Crystal; Symmetry; System; experimental value; Theory; Remark; Result
antifluorite Rb₂Te; Fm-3m; -; -; r²SCAN+rVV10; -; "rigidity modulus 5 GPa; Young's modulus E 14 GPa"
ZnRhRuV; P4/nmm; -; -; PBEsol, at 300 K with vibrations; -; vibrationally corrected PBEsol equilibrium volume at 300 K 13.19 Å³ per atom
Lu₂Pm₄O₉; Cm; -; -; HSE06; 4f levels left out; calculated Eg^dir 5.33 eV
AgLaO₂; P6₃/mmc; -; -; r²SCANh; -; ΔHf -2.39 eV per atom
AuLiS; Cmcm; -; AuLiS (Fddd): volume 18.69 Å³/atom (153 K, diffraction); r²SCAN+rVV10; -; cell volume per atom 19.5 Å³ per atom
BaFe₃P₃O₁₂; Imma; -; -; r²SCAN+U; -; cell volume per atom 12.5 Å³ per atom
Ta3MnFe2; P4/mmm; -; -; r2SCAN; -; "density ρ 13.76 g/cm^3; decomposition energy ΔEd (compound minus competing phases) 33 meV per atom; cohesive energy Ec 6.14 eV per atom; density of states at the Fermi energy 0.47 per eV per atom"
HfRe2; Fd-3m; -; -; PBE; -; cell volume per atom 17.4 Å³ per atom
TcMnO₃; R-3; double counting: following, kelvin: 600; -; PBEsol+DMFT at 600 K, paramagnetic; -; "paramagnetic DMFT band gap 1.6 eV; DMFT long-time local moment along one axis in the paramagnetic state, maximum over sites 4.8 μ_B; largest equal-time local moment along one axis in DMFT 4.82 μ_B"
Ruddlesden-Popper Al₂Sm₂SrO₇; -; -; -; r2SCAN; -; ΔHf -3.54 eV per atom
Cd₂Pr; Fd-3m; -; Cd2Pr (P-3m1): formation enthalpy -138 kJ/mol, or -0.4768 eV/atom (298 K, solution calorimetry in liquid Sn); PBE; -; ΔHf -0.32 eV per atom
PtNi₅Ti₂; Ama2; -; -; r2SCAN; -; "density ρ 10.04 g/cm^3; decomposition energy ΔEd (compound minus competing phases) 5 meV per atom; cohesive energy Ec 5.35 eV per atom; density of states at the Fermi energy 0.17 per eV per atom"
CoF₃; C2/c; -; -; a study of an altermagnet's splitting in HSE06 (with r²SCAN's k-mesh correction); from a coarse k-mesh; mean AM spin splitting at the HSE06 level 0.056 eV
wurtzite-stannite SnHgAg₂Se₄; -; -; density 6.523 g/cm³ (orthorhombic, calculated from X-ray data); PBE; -; "density ρ 6.07 g/cm^3; decomposition energy ΔEd (compound minus competing phases) -9 meV per atom; cohesive energy Ec 2.60 eV per atom; density of states at the Fermi energy 0.01 per eV per atom"
GaV₃N; Cmcm; -; -; r2SCAN; the magnetic order is undecided; magnetic moment 0.00 μ_B/atom
Ca2MnSbO6; P-1; -; -; r²SCAN+U; -; "maximum local moment m_max 3.36 μ_B; net magnetization 0.40 T; energy gain of the FM state over the most stable alternative spin configuration 1 meV per magnetic atom"
ε-GaSe; -; -; GaSe (hexagonal (lamellar)): density 5.01 g/cm³; r²SCAN+rVV10; -; "density ρ 5.03 g/cm^3; decomposition energy ΔEd (compound minus competing phases) -90 meV per atom; cohesive energy Ec 3.54 eV per atom"
MnNiYLaO₆; P-1; transition: Curie; -; r²SCAN fit to orders, Monte Carlo; -; Curie temperature TC by total-energy mapping 160 K
GaY₃I₃; P-31m; -; -; PBE; -; cell volume per atom 37.4 Å³ per atom
Sr₂Ba₇Ag₂Se₈; R-3m; -; -; PBE; -; magnetic moment 0.00 μ_B/atom
TiZnPb₂O₅; P4mm; -; -; vdW-DF-cx; -; "density ρ 8.04 g/cm^3; decomposition energy ΔEd (compound minus competing phases) 118 meV per atom"
PrLi₃As₂; P-3m1; -; -; r2SCAN; -; "density ρ 4.58 g/cm^3; decomposition energy ΔEd (compound minus competing phases) -12 meV per atom"
FeMn₂NiO₆; P1; transition: Curie; -; r²SCAN linear response; -; "θCW (linear response) -593 K; magnon bandwidth from linear-response theory 138 meV"
TlPdSb2O8; Immm; -; -; HSE06; -; calculated band gap 1.90 eV
ThAs₂O₇; Cmcm; -; -; PBE; -; magnetic moment 0.00 μ_B/atom
VFeSbO₆; P4₂nm; -; -; r²SCAN+U; -; cell volume per atom 10.6 Å³ per atom
YTlSe₂; R-3m; -; -; r²SCANh; -; magnetic moment 0.00 μ_B/atom
In₂HgO₄; Fd-3m; -; -; r²SCAN+rVV10; -; magnetic moment 0.00 μ_B/atom
TcTi₂O₆; P4₂/mnm; -; -; r²SCAN+U; -; "maximum local moment m_max 1.66 μ_B; net magnetization 0.00 T; energy gain of the FM state over the most stable alternative spin configuration -18 meV per magnetic atom"
NiRb₂As₂; Cmcm; -; -; r2SCAN; -; magnetic moment 0.00 μ_B/atom
CsWSbO6; Imma; -; -; r2SCAN; -; calculated Eg^dir 3.24 eV
vacancy-ordered double perovskite Cs₂TeCl₆; -; -; optical gap 2.51 eV (powder, optical absorption edge); DD-RSH-CAM with spin-orbit coupling; -; calculated band gap 4.39 eV